PET-OMAD-S (machine-learned potential) predicts that Cd2Hg2ZnSe5 (No. 8) ((001) biaxial strain, ε = +1.5%) has a volume per atom of 27.4 Å³/atom.

AM05 gives MoPt2Al (No. 123) a volume per atom of 14.5 Å³/atom.

DFT-r2SCAN gives SrO (No. 194) (B4-type starting model) a volume per atom of 20.4 Å³/atom. Measurements on SrO (Fm-3m) find a volume of 17.18 Å³/atom (diffraction).

mBEEF gives NaBeAs (No. 187) a volume per atom of 18.6 Å³/atom. As measured, NaBeAs (P63/mmc) has a volume of 18.85 Å³/atom (diffraction).

DFT (LDA) gives Zr3Ir2CuAl3 (No. 189) a volume per atom of 16.4 Å³/atom.

DFT-PBEsol gives AgBi3S6 (No. 2) a volume per atom of 23.9 Å³/atom.

DFT-PBEsol predicts that Zr2TaNbO8F2 (No. 3) ((001) biaxial strain, ε = +0.75%) has a volume per atom of 13.3 Å³/atom.

SG4 predicts that Pt2CuZn5 (I4/mmm) has a volume per atom of 13.6 Å³/atom.

DFT-PBEsol predicts that KO (No. 12) has a volume per atom of 19.2 Å³/atom. Experimentally, KO (Cmce) has a volume of 19.10 Å³/atom (diffraction).

HSE12s gives KAuSe (No. 63) a volume per atom of 31.4 Å³/atom. In the lab, KAuSe (Cmcm) shows a volume of 29.27 Å³/atom (diffraction).

DFT-PBEsol gives NiMoF6 (No. 148) a volume per atom of 12.7 Å³/atom.

DFT (LDA) gives Mg2Hg2SSeTe2 (No. 35) a volume per atom of 28.7 Å³/atom.